crystal; symmetry; case; functional; remark; result; expt.
Zr3C2N; -; (10-10)-oriented film, ~8 Å thick ({211} of the parent cubic lattice), outermost C replaced by B; GGA-PBEsol; -; workfunction 3.96 eV; -
NbCo4Al; F-43m; Cd_Al, 1 in every 4 substituted; optB86b-vdW; doubtful: it includes the strain energy of another functional's geometry; substitution energy E_sub 1.33 eV; -
Ca8PN4; F-43m; (001) surface, 5.2 Å film; vdW-DF-C09; doubtful: it includes the strain energy of another functional's geometry; γ_surf 0.81 J/m2; -
Mg2Zn3S4Se; Cm; neutral Mg vacancy (next to 3 S and 1 Se), 30-atom cell, from the pure elements; GGA-PBEsol; doubtful; defect formation energy 5.36 eV; -
Zr6CuGaGe; P-6; -; vdW-DF2; -; "density of states within about 0.4 eV of the Fermi energy 1.237 states/eV per atom; enthalpy of mixing ΔH_mix from the P-62m end members Zr6CuGa2 and Zr6CuGe2 0.861 meV/atom"; -
Ta2Se; P4/nmm; Y substituting for Ta (14-fold site), 1 in 16; rev-vdW-DF2; -; density of states within about 0.4 eV of the Fermi energy 0.575 states/eV per atom; -
FeNiZn2; P4/mmm; -; r²SCAN; -; "cell parameter a 2.615 angstrom; unit-cell edge length c 7.090 angstrom; density 8.404 g/cm^3; nearest-neighbor distance averaged over all atoms 2.524 angstrom; minimum atomic pair distance r_min 2.493 angstrom"; -
ordered Sr0.5Ca0.5InAlSe4; P422; -; GGA-PBEsol; -; volume per atom 26.9 Å³ per atom; -
ordered CdS0.5Te0.5; R3m; (11-20) surface, 8.7 Å slab; DFT-LDA; -; valence band maximum below the vacuum level 5.74 eV; -
CrPd2O6; -; Cr_Pd^{0} in a sheet, cell size N_atoms = 27; PBEsol+U; -; "calculated widest band gap in the vicinity of the Fermi level 0.401 eV; calculated energy of the lowest unoccupied state relative to the highest occupied state 0.000 eV"; -
YRh2Sn; P4/mmm; neutral Sn vacancy, 32-atom cell; HSE; -; density of states within about 0.4 eV of the Fermi energy 0.303 states/eV per atom; -
V3Ag2SbS6; P31m; P_S (3-fold site), 1 in every 18 substituted; HSE; -; substitution energy E_sub 1.22 eV; -
Y3Pd; Pnma; -; MACE-MPA-0 (machine-learned potential); -; enthalpy of formation -0.48 eV atom⁻¹; -
NbN; I41md; -; MACE-MPA-0+D3(BJ) (machine-learned potential); -; volume per atom 10.8 Å³ per atom; NbN (Fm-3m): volume 10.50 Å³/atom (diffraction)
HfAuAl; F-43m; -; LC-ωPBE; -; "calculated widest band gap in the vicinity of the Fermi level 4.860 eV; calculated energy of the lowest unoccupied state relative to the highest occupied state 4.860 eV"; -
Sr2MnTe2F2; P-4m2; Bi_Mn, 1 in every 4 substituted; HSE; -; substitution energy E_sub 2.91 eV; -
TaPd; P4/mmm; (110) surface, 9.8 Å slab; HISS; -; density of states within about 0.2 eV of the Fermi energy 0.691 states/eV per atom; -
Y3Bi2S; P-3m1; -; HSE; -; density of states within about 0.4 eV of the Fermi energy 0.263 states/eV per atom; -
WTiMo2Se7S; P1; middle pair; TM; doubtful: it includes the strain energy of another functional's geometry; pair interaction energy E_int (negative values indicate attraction) 0.065 eV; -
KTiS2; R3m; (11-20) surface, 3.5 Å slab; TM; doubtful: the cell's symmetry or starting geometry may have kept it from a lower structure; density of states within about 0.2 eV of the Fermi energy 1.270 states/eV per atom; -
perovskite YTiO3; -; -; r²SCAN0; doubtful; calculated widest band gap in the vicinity of the Fermi level 3.369 eV; band gap 1.0 eV (perovskite, Mott insulator)
HfZrSn; P-62m; (10-10) surface, 13.3 Å slab; r²SCAN+SOC; -; calculated VBM–CBM gap 0.00 eV; -
HfTiBi; Pnma; (100) surface, 10.9 Å film; rev-vdW-DF2; -; workfunction 3.21 eV; -
Nb2CSe2; -; P_C in a sheet, 1 in every 9 substituted; HSE; doubtful: the cells may differ in a second way, such as a distortion that only some of them made, so their differences needn't come from the stated change; workfunction 5.03 eV; -
BeSiSb2; I-42d; (110) surface, 8.2 Å film; r²SCAN; -; electron affinity 4.73 eV; -
TiNb2Mo5; I4/mmm; Cr substituting for Mo (next to 2 Mo, 4 Nb and 2 Ti), 20% Cr; r²SCAN+SOC; -; density of states within about 0.4 eV of the Fermi energy 0.884 states/eV per atom; -
Co3Al; Fm-3m; Fe_Co (next to 4 Al and 4 Co), 1 in every 24 substituted; r²SCAN+rVV10; -; substitution energy E_sub 0.13 eV; -
MgZrSe2; P63/mmc; (11-20) surface, 9.3 Å slab; r²SCAN+D3(BJ)+SOC; -; workfunction 3.56 eV; -
ScPtSn; F-43m; (110) surface, 9.0 Å slab; r²SCAN; -; density of states within about 0.2 eV of the Fermi energy 0.668 states/eV per atom; -
MoRu3Si2; -; (110) film, about 8 Å thick (on the ordered crystal's own axes); GGA-PBEsol; -; density of states within about 0.2 eV of the Fermi energy 0.558 states/eV per atom; -
Cs2Se; Fdd2; (010) surface, 14.4 Å slab; HISS; -; calculated lowest direct band-gap energy E_dir 2.789 eV; -
Zr4VN4; I4/m; (110) surface, 9.8 Å slab; MS-PBEl; -; workfunction 2.30 eV; -